First-principles data

crystal & symmetry & case & experiment & method & remark & result \\
\hline
inverse Heusler AlCoMn$_{2}$ & - & biaxial ε$_{∥}$ = +1.6%, (001) plane & - & PBE0 & doubtful: the step to a band edge, which was taken from another method's bands, may not hold here & calculated band gap 0.4 eV \\
Si-XII & - & - & Si (phase not stated): density = 2.33 g/cm³ (77 K) & GGA-PBE & - & lattice constant a 9.454 Å; lattice constant c 5.669 Å; density 2.551 g/cm³; mean distance to the nearest neighbour 2.370 Å; shortest distance from Si to its first shell of neighbours 2.366 Å; longest distance from Si to its first shell of neighbours 2.426 Å \\
rubidium tantalum oxide Rb$_{3}$TaO$_{8}$ & I$\bar{4}$2m, #121 & - & - & HSE06@PBE & - & calculated band gap 5.5 eV \\
intermetallic Ru$_{2}$PtNi & P2/m, #10 & at 6 GPa & - & rev-vdW-DF2 & - & density of states within about 0.2 eV of the Fermi level 1.492 states/eV per atom; mean Fermi velocity 3.116 10⁵ m/s \\
ordered MoS$_{0.5}$Se$_{1.5}$ & P3m1, #156 & biaxial ε$_{∥}$ = +0.75%, (0001) plane & - & GGA-PBE & - & calculated smallest direct gap 1.113 eV \\
Zr$_{2}$CN & P4/mmm, #123 & +2.4% biaxial strain in (001), no Poisson relaxation & - & GGA-PBE & - & density of states within about 0.2 eV of the Fermi level 0.266 states/eV per atom; mean Fermi velocity 7.698 10⁵ m/s; energy relative to the unstrained cell 24.58 meV/atom; mean in-plane stress, positive in tension 12.41 GPa \\
titanium vanadium oxide TiVO$_{4}$ & Cm, #8 & biaxial ε$_{∥}$ = +2.4%, (010) plane & - & PBEsol+U & - & largest spin moment on one atom 1.050 μB \\
Cu3Sn & Pmmn & +0.8% biaxial strain in the (001) plane & unstrained Cu3Sn (Pmmn): volume = 14.05 Å³/atom (diffraction) & MACE-MPA-0 (machine-learned potential) & - & volume 15 Å³ per atom \\
ordered W$_{0.5}$Mo$_{0.5}$SSe & Pm, #6 & - & - & PBE+D3(BJ) & - & formation energy -0.8 eV per atom \\
2H-WSSe & - & - & WSSe (P3m1): optical gap = 1.9 eV (film, 1 layer, 0 K, photoluminescence) & LAK & - & calculated band gap 1.0 eV \\
rutile NbO2 & P42/mnm & - & formation enthalpy = -797 kJ/mol (rutile type) & GGA-PBEsol & - & formation energy -2.6 eV per atom \\
ordered PtNiGe$_{0.5}$Si$_{1.5}$ & P4mm, #99 & biaxial ε$_{∥}$ = -2%, (001) plane & - & PET-OMat-S (machine-learned potential) & - & energy relative to the unstrained cell 6.817 meV/atom; mean in-plane stress, positive in tension -3.966 GPa \\
titanium fluoride TiF$_{2}$ & Fm$\bar{3}$m, #225 & - & - & DFT-LDA & - & net magnetic moment 0.7 μB per atom \\
SiO$_{2}$ & P6$_{2}$22, #180 & biaxial ε$_{∥}$ = -1.2%, (10$\bar{1}$0) plane & - & SevenNet-0 (machine-learned potential) & - & energy relative to the unstrained cell 2.584 meV/atom; mean in-plane stress, positive in tension -2.463 GPa \\
hafnium molybdenum oxide HfMoO$_{5}$ & C2/m, #12 & ε_[100] = -0.8%, uniaxial & - & HSE06@PBE & - & calculated band gap 3.6 eV \\
ordered Sn$_{0.125}$Ge$_{0.875}$ & P$\bar{4}$3m, #215 & - & - & GFN1-xTB (tight binding) & - & lowest optical phonon at the zone centre (negative if imaginary) 51.61 cm⁻¹ \\